rhombohedral strontium cerate in R-3, #148 / r²SCAN / compression modulus: 97 GPa; vs measured: SrCeO3 (GdFeO3-type perovskite, Pnma): bulk modulus = 110 GPa (isothermal, from high-pressure compression)
FeCo2Al4 in I4/mmm / r²SCAN / volumetric mass density: 5.12 g cm⁻³ / E_hull (compound itself excluded from the hull): 90 meV/atom / atomization energy per atom: 4.39 eV per atom / N(EF): 0.22 per eV per atom
triclinic KSbSe2 in P-1, #2 / r2SCAN+rVV10 / V/N: 30.3 A^3/atom; vs measured: volume = 30.48 Å³/atom (diffraction)
YMgCu10 in R3m / r²SCAN / elastic shear modulus: 44 GPa / Young's modulus (Y): 119 GPa
Au8Sn3 in C2/m / r2SCAN+rVV10 / formation energy per atom: -0.02 eV per atom
hexagonal Ba3(BO3)As in P63/mmc, #194 / a fit to the RPA's screening (on r2SCAN's bands) / range-separation parameter: 1.23 Å⁻¹
monoclinic LiPH2S2 in C2/m, #12 / r2SCAN+D4 / net magnetization: 0.00 μB/atom
orthorhombic CoNi2 in Immm, #71, (001) facet / r²SCAN / surface energy: 2.56 J m⁻²
cubic V9Fe3Ga4 in P-43m, #215 / r²SCAN / elastic shear modulus: 81 GPa / Young's modulus (Y): 205 GPa
hexagonal HoCuPb in P63/mmc, #194 / r²SCAN / compression modulus: 78 GPa
Ca8Zn4Ge5Si3O28 in P1 / r2SCAN+rVV10 / compression modulus: 82 GPa
K3In2Te4 in P1 / r2SCAN+rVV10 / net magnetization: 0.00 μB/atom